Simulation summary

LaH2 [P3m1]
functional: r2SCAN+rVV10
largest local moment: 0.14 μ_B
magnetization: 0.04 T
absolute spin polarisation at the Fermi level: 4 %
magnetic energy difference ΔE = E$_{other}$ − E$_{FM}$ (lowest-energy other order): 183 meV per magnetic atom

KSb(BO$_3$)$_2$ [R$\bar{3}$]
functional: r2SCAN
density ρ: 3.68 g cm⁻³
energy above the lowest-energy combination of other phases: -19 meV per atom
cohesive energy (E$_{coh}$): 5.47 eV atom⁻¹

PrNiH3 [Cmcm]
functional: r2SCAN
remark: 4f moments left out
largest local moment: 0.71 μ_B
magnetization: 0.18 T
absolute spin polarisation at the Fermi level: 13 %
magnetic energy difference ΔE = E$_{other}$ − E$_{FM}$ (lowest-energy other order): 7 meV per magnetic atom

hashemite (barium chromate)
functional: r2SCAN+U
calculated minimum direct band gap: 3.27 eV
expt.: band gap 2.6 eV

LaTeF [P4/nmm]
functional: r2SCAN
density ρ: 6.67 g cm⁻³
energy above the lowest-energy combination of other phases: 49 meV per atom
cohesive energy (E$_{coh}$): 5.38 eV atom⁻¹

ThCuGe [P6$_3$/mmc], (10$\bar{1}$2) surface
functional: RPBE
E$_{ad}$ of O using RPBE: -2.67 eV

BaLa$_3$Sn$_2$ [P4/nmm]
functional: PBE
V/N: 37.2 Å³/atom

Na$_2$CaGeO$_4$ [P$\bar{4}$2$_1$c], treated as non-magnetic
functional: r2SCAN
V/N: 12.5 Å³/atom

double perovskite strontium aluminum niobate
functional: r2SCAN
ΔE$_f$: -3.31 eV atom⁻¹

La$_3$ScSb$_2$ [P$\bar{4}$m2], (001) surface
functional: r2SCAN+rVV10
E$_{surf}$: 0.73 J m⁻²

K$_2$NaGaF$_6$ doped with trivalent chromium
functional: our DFT code and PySCF (periodic CASCI)
⁴A_2 → ²E transition energy: 1.959 eV
⁴T_2 absorption: 1.853 eV
emission energy: 1.467 eV

TiTaSe$_4$ [Cm]
functional: r2SCAN+rVV10
ΔE$_f$: -1.05 eV atom⁻¹

AlAs incorporating 40% GaAs and 10^19.3 beryllium atoms per cm³, grown at 600 °C with anion share 0.66 under a hydrogen pressure of 10^−1 bar and subsequently heat-treated at 450 °C
functional: our DFT code (r2SCAN)
log₁₀ of the free-hole density n$_h$ in cm⁻³: 19.30
dopant supersaturation: -0.178 eV

Na2BaSrAs2 [P4/nmm]
functional: HSE06
calculated minimum direct band gap: 1.04 eV

PtAl$_3$ [Pnma], helium in an interstitial position (He$_\text{i}$)
functional: r2SCAN
single-atom helium binding energy in the host: -1.98 eV
V(host + one He atom) − V(host): 4.0 Å³
change in the cell's net magnetic moment due to a single helium interstitial: 0.00 μ_B

ilmenite zinc metastannate, (0001) surface
functional: r2SCAN+rVV10
semilocal IP: 7.04 eV
electron affinity χ from a semilocal functional: 4.84 eV

ScIr$_4$In$_4$ [R$\bar{3}$m]
functional: LDA
ΔE$_f$: -0.36 eV atom⁻¹

beta-sulphur trioxide
functional: HSE06
calculated band-gap energy: 7.53 eV

GaAlO$_3$ [Pna2$_1$]
functional: HSE06
calculated band-gap energy: 5.46 eV
expt.: GaAlO3 (alloy, R-3c): band gap 6.45 eV (film, XPS energy-loss onset)

CsGdO2 [P63/mmc]
functional: r2SCAN
density ρ: 7.01 g cm⁻³
energy above the lowest-energy combination of other phases: -51 meV per atom
cohesive energy (E$_{coh}$): 5.41 eV atom⁻¹

RbSn2Cl5 [I4/mcm]
functional: r2SCAN+rVV10
density ρ: 3.70 g cm⁻³
energy above the lowest-energy combination of other phases: -16 meV per atom
cohesive energy (E$_{coh}$): 3.32 eV atom⁻¹

Zr2BeAs2 [P-6m2], (10-11) surface
functional: PET-MAD
machine learning force field (MLFF) energy of nondissociative N$_2$ adsorption at MLFF-relaxed geometries: -2.17 eV
N$_2$ dissociation final-state energy E$_{FS}$ (adjacent fragments, ML potential energies and geometries): -3.11 eV

LiMg2Si [Fm-3m], (311) surface
functional: PBE
E$_{surf}$: 0.08 J m⁻²

Pb$_2$CdTeO$_6$ [R$\bar{3}$]
functional: r2SCAN+rVV10
electron effective mass: 1.10 m_e